Zr$_2$Ti$_2$NbN$_5$ (Immm, no. 71), -1.5% (100) biaxial strain by vdW-DF-cx → electronic density of states near the Fermi level (within about 0.2 eV) 0.408 states/eV per atom, energy relative to the unstrained structure 8.124 meV per atom, mean in-plane stress σ$_∥$ (positive = tensile) -8.198 GPa
Ta$_2$NbMoCo$_8$ (P3m1, no. 156), +1.6% (0001) biaxial strain by DFT-PBE (remark: doubtful) → magnetic moment 0.47 Bohr magnetons per atom
Sb$_8$Se$_6$Te$_5$S, free-standing 2D crystal by GLLB-SC (remark: doubtful) → CBM effective mass 0.31 m_e
Li$_2$SnO$_2$ (P$\bar{3}$m1, no. 164) by DFT (LDA) → cell volume per atom 11.1 Å^3/atom
MoSSe (P$\bar{6}$m2, no. 187), (0001) biaxial strain, ε$_∥$ = +2%, ε$_⊥$ = 0 by GFN1-xTB (tight binding) (remark: doubtful: it relaxed to a cell whose proportions differ from the given one's by over 8%; without LO-TO splitting) → highest Γ-point phonon frequency 377 cm⁻¹ [expt.: MoSSe (P3m1): highest zone-centre phonon 442 cm⁻¹ (film, 1 layer, 10 K, Raman)]
cubic potassium antimonide (Fm$\bar{3}$m, no. 225), at a pressure of 4 GPa by DFT (LDA) → CBM effective mass 0.17 m_e
Mo2Co (Fm-3m), at 4 GPa by rev-vdW-DF2 → cell volume per atom 15.2 Å^3/atom
Li$_2$PtZn (P4/mmm, no. 123) by DFT-PBEsol → c 5.215 Å, D$_{calc}$ 8.527 g/cm³, mean nearest-neighbor separation 2.496 Å
Ni$_2$In$_2$SnSb (P$\bar{4}$m2, no. 115) by MACE-MPA-0 (machine-learned potential) → cell volume per atom 20.6 Å^3/atom
Pb$_3$CdSn$_2$Se$_6$ (Cmmm, no. 65) by DFT-r2SCAN (remark: doubtful) → electronic density of states near the Fermi level (within about 0.4 eV) 0.040 states/eV per atom
cubic LaAlO3 (Pm-3m) by DFT-PBEsol (remark: without LO-TO splitting) → highest Γ-point phonon frequency 672 cm⁻¹
ordered HfS$_{1.75}$Se$_{0.25}$ (R3m, no. 160) by HSEsol → calculated E$_g$^dir 1.213 eV
rock-salt ZrN (Fm-3m), +2% biaxial strain in the (001) plane by DFT (LDA) → electronic density of states near the Fermi level (within about 0.2 eV) 0.329 states/eV per atom, mean Fermi speed 10.17 10⁵ m/s, energy relative to the unstrained structure 18.48 meV per atom, mean in-plane stress σ$_∥$ (positive = tensile) 11.94 GPa
Hf$_2$Ta$_3$C$_5$ (C2/m, no. 12) by PET-MAD-S 1.6 (machine-learned potential) → formation energy per atom -0.91 eV per atom
GeSb$_2$Se$_2$Te$_2$, free-standing 2D crystal, uniaxial Δa/a$_0$ = +1.5% at fixed transverse dimensions, with a the shortest lattice vector by r2SCAN+SOC (remark: doubtful) → ionization energy 6.02 eV
SnSi6C7 (R3m), -2% biaxial strain in the (0001) plane by DFT-PBEsol → cell volume per atom 10.7 Å^3/atom
ordered Sn$_{0.75}$Si$_{0.25}$O$_2$ (P3m1, no. 156) by DFT-PBE → cell volume per atom 25.9 Å^3/atom
HfRh$_3$ (Pm$\bar{3}$m, no. 221), (001) biaxial strain, ε$_∥$ = -3.6%, ε$_⊥$ = 0 by DFT (LDA) → calculated band gap 0.00 eV [expt.: unstrained HfRh3 (Cu3Au type, Pm-3m): band gap 0 eV (a metal, no gap)]
In$_3$PAs$_2$ (I$\bar{4}$m2, no. 119) by GFN1-xTB (tight binding) → second-order elastic constant C$_{44}$ 21.50 GPa, Poisson's ratio (Voigt–Reuss–Hill average) 0.366, empirical Vickers hardness estimate 2.548 GPa, isotropic aggregate V$_P$ 3.887 km/s, transverse sound velocity v$_t$ of the polycrystalline aggregate 1.787 km/s, elastic-constant Debye temperature T$_D$ 198.6 K
Mo$_2$Co$_3$Pd$_3$ (Pmmm, no. 47), lattice parameters set to Mo$_2$Co$_3$Ni$_3$ values by DFT-PBEsol → mean nearest-neighbor separation 2.469 Å, mean bond length between the Pd site and its 12 nearest neighbours 2.529 Å
Be$_2$Zn$_3$S$_4$Se (R3m, no. 160) by HSEsol → calculated band gap 3.19 eV
L10 NiFe (P4/mmm), -1.6% uniaxial strain along [001] by EAM (force field) → energy relative to the unstrained structure 0.592 meV per atom, σ$_{uniaxial}$ (tensile > 0) -0.939 GPa
ordered Cd$_{0.5}$Zn$_{0.5}$S (P3m1, no. 156), +2% [0001] uniaxial strain by DFT-PBEsol (remark: doubtful) → one-third of the trace of the high-frequency dielectric tensor 6.247, long-wavelength refractive index n$_∞$ averaged over polarisation directions 2.499
ordered W$_{0.5}$Mo$_{0.5}$O$_3$ (P2$_1$/m, no. 11), +1% (001) biaxial strain by DFT (LDA) → cell volume per atom 13.7 Å^3/atom